Simulation summary

Within DFT-PBEsol, C3 Ga5 N1 [#186] (on the lattice of Al5C3N) is found to have a theoretical band-gap energy of 0.5 eV. Within DFT (LDA), In2HfC [P63/mmc] is found to have a theoretical band-gap energy of 0.0 eV. Within B3LYP+SOC, Ba4 Ca1 O5 [#87] is found to have a theoretical band-gap energy of 3.9 eV. Hf2 Lu1 Nb1 O8 [#119] was studied in DFT-PBEsol, where its theoretical band-gap energy equals 2.7 eV. Within DFT-r2SCAN, Mn1 W5 [#65] (no spin) is found to have a theoretical band-gap energy of 0.0 eV. C4 Nb2 Si1 Ta1 [#156] (P3m1 order with 20% unlike pairs) was studied in DFT-PBEsol, where its theoretical band-gap energy equals 0.0 eV. Within PBEsol+D3(BJ), Br2 I1 Sn1 [#12] is found to have a theoretical band-gap energy of 1.9 eV. Within DFT-r2SCAN, Au1 Li4 Mn1 [#65] (remark: not the ground state) is found to have a theoretical band-gap energy of 0.0 eV. Experiment gives unstrained GaSe (R3m) a band gap of 2.0 eV. Within HSE06+D3, γ-gallium monoselenide (+0.8% uniaxial strain along [1-100]) is found to have a theoretical band-gap energy of 1.8 eV. Within DFT-r2SCAN, Co1 Ni3 Se4 [#215] (-0.5% biaxial strain in the (110) plane) is found to have a theoretical band-gap energy of 0.0 eV. Within WC, Mo1 N2 Ti1 [#164] is found to have a theoretical band-gap energy of 0.0 eV. Cd1 Mg1 S1 Se1 [#160] (on the lattice of MgZnSSe) was studied in DFT-HSE06, where its theoretical band-gap energy equals 2.4 eV. Within HSEsol, Au4 Ti1 [#87] (-1% biaxial strain in the (001) plane) is found to have a theoretical band-gap energy of 0.0 eV. Within v2-sregTM, manganese tetraboride (MnB4) [#71] (+2.4% biaxial strain in the (100) plane, other dimensions held) is found to have a theoretical band-gap energy of 0.0 eV. Within DFT (LDA), Ge4SeTe3 [Cm] (-1.2% biaxial strain in the (001) plane) is found to have a theoretical band-gap energy of 0.4 eV. Pb5 Se7 Sn1 Zn1 [#160] (-1% uniaxial strain along [0001]) was studied in DFT-r2SCAN, where its theoretical band-gap energy equals 0.5 eV. Within DFT-HSE06, Br4 Ge1 Pb1 [#5] is found to have a theoretical band-gap energy of 3.1 eV. Zn2Pd3Pt3 [Pmmm] was studied in DFT-HSE06, where its theoretical band-gap energy equals 0.0 eV. Within DFT-HSE06, Ba3ZnSe4 [R-3c] (+1.6% uniaxial strain along [0001], other dimensions held) is found to have a theoretical band-gap energy of 2.7 eV. Within mTASK, ZnAt2 [I-42d] is found to have a theoretical band-gap energy of 3.7 eV. Within HSE06+D3(BJ), C14H12O8S4 [#2] (+0.5% uniaxial strain along [001]) is found to have a theoretical band-gap energy of 1.6 eV. Within DFT-r2SCAN, Al4 C5 Zr2 [#166] (+1.5% biaxial strain in the (10-10) plane, other dimensions held) is found to have a theoretical band-gap energy of 0.0 eV. Within HSEsol+SOC, C4H10NO5Re [#29] is found to have a theoretical band-gap energy of 5.3 eV. Within DSH, C6 Cl4 O2 [#14] (+1.5% biaxial strain in the (001) plane) is found to have a theoretical band-gap energy of 4.4 eV.